Calculated properties

According to r²SCAN, RbAuF4 (I4/mcm, no. 140) has an electron effective mass of 5.50 m₀.

At the r²SCAN level, Mn3Ni3As2P (P-62m) shows an average volume per atom of 13.1 Å3/atom.

According to r²SCAN, K2NaCo(CN)6 (P21/c, no. 14) has a bulk/shear modulus ratio of 2.40, a speed of longitudinal sound waves of 4.06 km/s, a shear-wave speed cs of 2.10 km/s, a mean acoustic wave velocity of 2.35 km/s, a Debye temperature TD of 273 K and a minimum lattice contribution to the thermal conductivity of 0.70 W/(m·K).

At the r²SCAN+rVV10 shifted to the HSE06 gap level, SrAg2SnSe2S2 (C2, no. 5) shows a long-wavelength index of refraction of 2.61, a high-frequency dielectric constant ε∞ of 6.83, a n at 589 nm of 2.93, a Δn(λ → ∞) of 0.238, a birefringence Δn at 589 nm of 0.408 and an optical absorption edge at 1 μm⁻¹ (direct transitions only) of 2.10 eV.

According to r²SCAN, Cs2YCd3F12 (R-3m, no. 166) has a formation energy of -2.86 eV/atom.

According to r²SCAN+rVV10, Cs2Mg2SnTe4 (C2/m, no. 12) has a Te 5s-band center vs. VBM (occupied states) of -10.84 eV, a Te 5p orbital occupancy per atom of 5.1 and a Te 5p-band center vs. VBM (occupied states) of -2.22 eV.

According to r²SCAN+U, Bi2NiCoO6 (P21/c, no. 14) has a net spin moment of 0.13 μ_B/atom.

According to r²SCAN, Y4AgS2 (Cmcm, no. 63) has a volume-specific absorption cross-section σ_abs/V of a small sphere in H₂O (400–700 nm) of 26 μm²/μm³ and a volume-specific absorption cross-section σ_abs/V of a small sphere in H₂O (700–1350 nm) of 8.8 μm²/μm³.

According to r²SCAN+rVV10, C4H6Cl2N2OV (P-1) has an electron effective mass along a of 8.1 m₀.

At the r²SCAN level, CaIrAl4 (Pmma, no. 51) shows a Fermi-level density of states g(EF) in the presence of SOC of 0.25 per eV per atom and a cohesive energy Ec including the spin-orbit interaction of 4.45 eV/atom.

At the r²SCAN+rVV10 level, BaAg2AlTe4 (I-42m, no. 121) shows a lightness in the CIE L*a*b* color space of 56, a CIELAB a* of 1, a b* of -8 and a CIELAB chroma C* of 8.

According to r²SCAN, CrCoPt2 (I4/mmm, no. 139) has an ε″ (interband, 0.5 eV) of 88, an ε″ (interband, 0.75 eV) of 49, an ε″ (interband, 1 eV) of 62, an ε″ (interband, 1.25 eV) of 53, an ε″ (interband, 1.5 eV) of 39 and an ε″ (interband, 2 eV) of 27.

According to r²SCAN, Sr2CrN3 (Cmcm, no. 63) has a shortest Cr–N distance of 1.74 Å and a shortest Sr–N distance of 2.54 Å.

According to HSE06, NaAg2ZnBr6 (C2/c) has a largest absolute integrated magnetization in any Br atomic sphere of 0.20 μ_B and a largest absolute integrated magnetization in any Ag atomic sphere of 0.16 μ_B.

According to r²SCAN, K2Th(AsO4)2 (P21/c, no. 14) has a rate of change of the band gap with pressure of 55.4 meV/GPa, a calculated band gap volume deformation potential of -2.65 eV, a calculated direct band gap deformation potential ∂Eg,dir/∂ln V of -2.26 eV and a bulk modulus (K) of 47.9 GPa.

At the r²SCAN level, SrSc4Au5 (P4/mmm, no. 123) shows a plasma energy ħω_p of 4.39 eV, an RMS Fermi velocity of 4.95 ×10⁵ m/s, a ρ0λ product of 13.6 ×10⁻¹⁶ Ω m², a minimum plasma frequency of 2.51 eV, a max. plasma freq. of 5.07 eV and a product of bulk resistivity and mean free path (ρ0λ) along the optimal axis of 10.5 ×10⁻¹⁶ Ω m².

According to HSE06, NaCl-type CaSe has a calculated energy band gap of 2.96 eV. In the lab, it shows a band gap of 3.85 eV.

According to r²SCAN, ScNi2Al5 (I4/mmm) (remark: metallic, and in good metals electrons carry most of the heat) has a bulk/shear modulus ratio of 1.42, a speed of longitudinal sound waves of 7.29 km/s, a shear-wave speed cs of 4.39 km/s, a mean acoustic wave velocity of 4.86 km/s, a Debye temperature TD of 593 K and a minimum lattice contribution to the thermal conductivity of 1.5 W/(m·K).

According to r²SCAN, KAuIn3 (I4mm, no. 107) has a worst-axis ρ0λ of 20.4 ×10⁻¹⁶ Ω m².

According to r²SCAN, Zr2Pt9Ag (P4/mmm) has a Fermi-level density of states g(EF) in the presence of SOC of 0.70 per eV per atom.

At the r²SCAN level, CaPdSn3 (I4mm, no. 107) shows an ε″ (interband, 3 eV) of 14 and an ε″ (interband, 5 eV) of 6.0.

According to r²SCAN shifted to the HSE06 gap, zircon-type ScPO4 (I41/amd) has an optical absorption edge at 1 μm⁻¹ (direct transitions only) of 7.01 eV, a calculated excess of the optical onset over the energy gap of 0.31 eV, an optical absorption edge at 10 μm⁻¹ (direct transitions only) of 7.08 eV, an absorption coefficient at 589 nm from direct transitions of 0.00 per μm and a η_max of an ideal 0.5 μm thick solar cell (direct transitions only) of 0.0 %.

At the r²SCAN+rVV10 level, CaSc2Te4 (P2/m, no. 10) shows a shear modulus μ of 26.1 GPa, a tensile modulus of 64.3 GPa, a Poisson's ratio of 0.23, a crystal density of 4.88 g cm⁻³, a bulk modulus (K) of 39.4 GPa and a universal elastic anisotropy (AU) of 0.61.

According to r²SCAN, Ag2SbBS4 (Pmn21, no. 31) has an average Bader volume of Ag of 20.6 Å^3, an average Bader volume of Sb of 23.7 Å^3, an average Bader volume of B of 3.9 Å^3 and an average Bader volume of S of 23.8 Å^3.